DFT results

## Ni20Al3B6 (space group Fm-3m)
DFT-r2SCAN results
average volume per atom: 9.6 Å^3/atom

## Cu₇Ag (space group Fm3̄m, #225)
DFT-r2SCAN results
enthalpy of formation: 0.07 eV atom⁻¹

## Hg₂CdTe₂Se (space group Imm2, #44)
r2SCAN+rVV10 results
crystallographic density Dx: 7.20 g/cm3
energy relative to competing phases: 35 meV per atom
cohesive energy (E_coh): 2.07 eV atom⁻¹

## BaBiO(BO₃) (space group Pnma, #62)
DFT-r2SCAN results
K0: 54 GPa

## MgPtP (space group Pnma, #62), NSP calculation
DFT-r2SCAN results
average volume per atom: 15.8 Å^3/atom

## AuGa₃(NO₂)₄(NO₃)₁₆ (space group C2, #5)
r2SCAN+rVV10 results
enthalpy of formation: -0.40 eV atom⁻¹

## ZnAlSbTe (space group R3m, #160), (112̄0)-oriented surface, against: water
band alignment (HSE06, as a correction to r2SCAN+rVV10) results
height of the HSE06 conduction band edge above the water reduction level at pH 7: 0.74 eV
band-edge overpotential for oxygen evolution χ(O₂) at pH 7 (HSE06): 0.09 eV
limiting margin by which the HSE06 band edges straddle the water redox potentials at pH 7: 0.09 eV

## melilite-type Na₂ZnV₂O₇
DFT-r2SCAN results
depth of the hole polaron level: 1.72 eV
self-trapping energy of the hole polaron: 0.63 eV
O-site self-trapped hole (STH) level above the valence band edge: 1.72 eV

## Ti₃CAs (space group Cmcm, #63), (010)-oriented surface, slab: large
RPBE results
CO adsorption energy using the revised PBE functional of Hammer, Hansen and Nørskov: -2.238 eV

## ScHf5N4 (space group C2/m), (11-2) surface
DFT (LDA) results
specific surface energy: 1.89 J/m^2

## Nb₂MoO₆ (space group P3̄1m, #162)
r2SCAN+rVV10 results
crystallographic density Dx: 6.02 g/cm3
energy relative to competing phases: 115 meV per atom
cohesive energy (E_coh): 6.60 eV atom⁻¹
DOS(EF): 0.04 per eV per atom

## tetragonal lanthanum vanadate, Na substitutional on La (Na_La)
the study of a defect (r2SCAN, along one configuration coordinate) results
defect emission linewidth (FWHM) at T = 300 K: 0.55 eV
Huang–Rhys parameter S of the defect center: 11.1

## ordered SrIn₁.₅Al₀.₅ (space group P3m1, #156), neutral vacant In site (Va_In), In-rich
DFT-r2SCAN results
formation enthalpy: 1.83 eV

## CaNb₂N₄ (space group Pnma, #62)
DFT-r2SCAN results
crystallographic density Dx: 5.58 g/cm3
energy relative to competing phases: -36 meV per atom
cohesive energy (E_coh): 6.13 eV atom⁻¹

## ScGa(BO₃)₂ (space group R3̄, #148)
DFT-r2SCAN results
shear modulus G: 100 GPa
Young's modulus: 257 GPa

## AgBiBr₄ (space group P2/c, #13)
r2SCAN+rVV10 results
total magnetic moment per atom: 0.00 Bohr magnetons per atom

## rhombohedral bismuth ferrite (space group R3c, #161)
r2SCAN+rVV10 results
maximum atomic magnetic moment μ_max: 3.74 μB
Js: 0.00 T
energy of the lowest non-ferromagnetic order relative to the ferromagnetic state: -293 meV per magnetic atom
measured: ordered moment 3.9 μB (for Fe, give or take 0.2, including the spin that spreads onto neighbouring oxygen, at 5 K, by inelastic neutron scattering, on a single crystal); BiFeO3 (R3c): saturation magnetisation 0.0013 T (298 K, approximate, epitaxial film of an antiferromagnet)

## K₄SnCl₆ (space group R3̄c, #167)
r2SCAN+rVV10 results
total magnetic moment per atom: 0.00 Bohr magnetons per atom

## KAsO3 (space group P212121)
DFT-r2SCAN results
total magnetic moment per atom: 0.00 Bohr magnetons per atom

## ScNi₂Si₂ (space group I4/mmm, #139), (104)-oriented surface, NSP calculation
DFT-r2SCAN results
specific surface energy: 1.76 J/m^2

## α-silicon nitride, C substitutional on N (C_N)
the study of a defect (r2SCAN, against HSE06's band edges) results
ΔEf of the defect at midgap under optimal growth conditions for its formation: 1.27 eV

## Na₃SbSe₃ (space group P2₁3, #198)
DFT-HSE06 results
calculated minimum direct band gap: 2.78 eV
calculated band gap in the presence of spin-orbit coupling: 2.60 eV

## Ag2BeGeSe4 (space group I-4)
DD-r2SCANH with spin-orbit coupling results
Eg^dir − Eg (DD-r2SCANH): 0.01 eV

## NaTa₃O₈ (space group Ibam, #72)
DFT-r2SCAN results
K0: 216 GPa

## Cd₂ZnTe₃ (space group Cc, #9), Sb substitutional on Te (Sb_Te)
r2SCAN+rVV10, against HSE06's band edges results
acceptor energy level EA measured from the top of the valence band: 0.47 eV
deepest defect level measured from the nearest band edge: 0.47 eV

## ZrCo₃B₂ (space group P6/mmm, #191)
DFT-r2SCAN results
total magnetic moment per atom: 0.02 Bohr magnetons per atom

## Y₂Pt (space group Pnma, #62)
DFT-r2SCAN results
enthalpy of formation: -1.00 eV atom⁻¹

## TlSn₂Te₃ (space group Immm, #71)
DFT-r2SCAN results
shear modulus G: 15 GPa
Young's modulus: 40 GPa

## HfNb₃C₄ (space group C2/m, #12), (311̄)-oriented surface
DFT-r2SCAN results
specific surface energy: 1.65 J/m^2

## Sb2OS2 (space group P4/nmm)
HSE06+D3 results
enthalpy of formation: -0.58 eV atom⁻¹

## NiPtAl₂ (space group P4/mmm, #123), (110)-oriented surface, NSP calculation
DFT-r2SCAN results
work function φ: 4.87 eV

## Ca2Zn12Al5 (space group R-3m)
DFT-r2SCAN results
crystallographic density Dx: 5.34 g/cm3
energy relative to competing phases: 32 meV per atom
cohesive energy (E_coh): 2.28 eV atom⁻¹
DOS(EF): 0.23 per eV per atom